Calculated properties

MgZnO2 in I-42d, -0.5% biaxial strain in the (100) plane
functional: rigid-ion Morse (force field)
strain energy: 0.132 meV/atom
average of the two in-plane principal stresses (tension taken as positive): -0.364 GPa

GaAl5N6 in P-6m2
functional: PET-OMat-S (machine-learned potential)
remark: without LO-TO splitting
highest-frequency Γ mode without LO–TO splitting: 719 cm⁻¹

GaScCu2O4 in Imm2, No. 44
functional: r²SCAN
mass per unit volume: 5.326 g/cc
average nearest-neighbor distance: 1.891 Å
a-axis length: 3.103 Å
unit-cell edge length b: 22.86 Å
cell parameter along the c axis: 5.377 Å
mean distance between the scandium site and the 6 closest atoms: 2.108 Å

Cs2IBr in P4/mmm, No. 123
functional: HSE06@PBE
theoretical bandgap: 4.56 eV

BaB2ZrO6 in R-3, +2% biaxial strain in the (0001) plane
functional: GGA-PBEsol
theoretical bandgap: 3.93 eV

Nb3HfSi4 in Pm, No. 6
functional: GGA-PBEsol
remark: doubtful: it includes the strain energy of another functional's geometry
E_form: -0.69 eV per atom

Ga4P2AsSb in Pmm2, No. 25, +2% biaxial (100) strain at constant perpendicular cell length
functional: GGA-PBE
average nearest-neighbor distance: 2.486 Å
shortest P–neighbor distance in the first coordination shell: 2.451 Å
maximum first-shell bond length around phosphorus: 2.477 Å

CrWO6, nanosheet
functional: GGA-PBE
remark: doubtful
CBM depth below vacuum: 8.07 eV

Ni3Co in R-3m, No. 166
functional: PET-OMat-S (machine-learned potential)
volume: 10.8 Å³/atom

Tl2SbBi in P4/mmm, No. 123
functional: LDA
E_form: 0.03 eV per atom

cinnabar HgTe in P3121
functional: PBE+D3
volume: 30.9 Å³/atom
lab value: HgTe (F-43m): volume 33.70 Å³/atom (diffraction)

ZnMgSe2 in P3m1, No. 156
functional: LDA
volume: 24.0 Å³/atom

CdSn2ZnO4 in P4mm, at 6 GPa
functional: HSE06@PBE
theoretical lowest direct band-gap energy E_dir: 1.478 eV

InAlSeTe in P3m1, +0.8% biaxial strain in the (0001) plane
functional: GLLB-SC
effective mass of electrons: 0.16 m0

ScInGa2O6 in R3
functional: WC
theoretical bandgap: 2.50 eV

NbTaN2 in P4/mmm, No. 123
functional: LDA
remark: without LO-TO splitting
highest-frequency Γ mode without LO–TO splitting: 502 cm⁻¹

Bi2RuFeO6 in C2/m
functional: HSE06
largest on-site spin moment: 4.213 μ_B

ScMg2AsO2 in I4/mmm, No. 139, at 4 gigapascals
functional: PW91
density of states within about 0.2 eV of the Fermi energy: 0.018 states/eV per atom

CuLi2KS2 in P-6m2, No. 187
functional: GGA-PBE
remark: doubtful
density of states within about 0.2 eV of the Fermi energy: 0.024 states/eV per atom

PAs in R3m
functional: GGA-PBEsol
remark: doubtful: it relaxed to a cell whose proportions differ from the given one's by over 8%
density of states within about 0.2 eV of the Fermi energy: 0.080 states/eV per atom

GaAlSc2O6 in R3, No. 146, (0001) biaxial strain, ε = +1.2%
functional: PET-OMAD-S (machine-learned potential)
volume: 10.3 Å³/atom

AlSc5N6 in P31m, No. 157
functional: GGA-PBE
theoretical bandgap: 0.77 eV

GeO, sheet
functional: LDA
remark: doubtful
hole effective mass mh* harmonically averaged over directions: 2.937 m0

In4AuNi6Pd in Pmm2, No. 25
functional: GGA-PBE
theoretical bandgap: 0.00 eV

ilmenite-type ZnGeO3, (10-10) biaxial strain, ε = -0.5%
functional: rigid-ion Morse (force field)
volume: 9.7 Å³/atom

In3AlAs4 in P-43m, No. 215, shear strain of +1.5% between the [110] and [001] directions
functional: LAK
theoretical bandgap: 0.87 eV

SnSi3O8 in Cmmm, No. 65, [001] axis strained uniaxially by -2.4%
functional: rigid-ion Morse (force field)
strain energy: 6.905 meV/atom
uniaxial stress (tension positive): -10.25 GPa

CsPbCl3 in R3m
functional: GGA-PBEsol
remark: without LO-TO splitting
highest-frequency Γ mode without LO–TO splitting: 139 cm⁻¹

Hf3TiS8, sheet, -1% biaxial strain in its plane
functional: GGA-PBEsol
remark: without LO-TO splitting
highest-frequency Γ mode without LO–TO splitting: 353 cm⁻¹

CuPt2Co in R3m, No. 160
functional: GGA-PBEsol
mass per unit volume: 16.03 g/cc
average nearest-neighbor distance: 2.549 Å
a-axis length: 2.676 Å
mean distance between the copper site and the 12 closest atoms: 2.620 Å

Si2N2O in Cmc21, -2% uniaxial strain along [100]
functional: PET-OMat-S (machine-learned potential)
strain energy: 4.270 meV/atom
uniaxial stress (tension positive): -5.387 GPa

InGaMnCr3 in P4mm, No. 99
functional: PET-OMat-S (machine-learned potential)
E_form: 0.11 eV per atom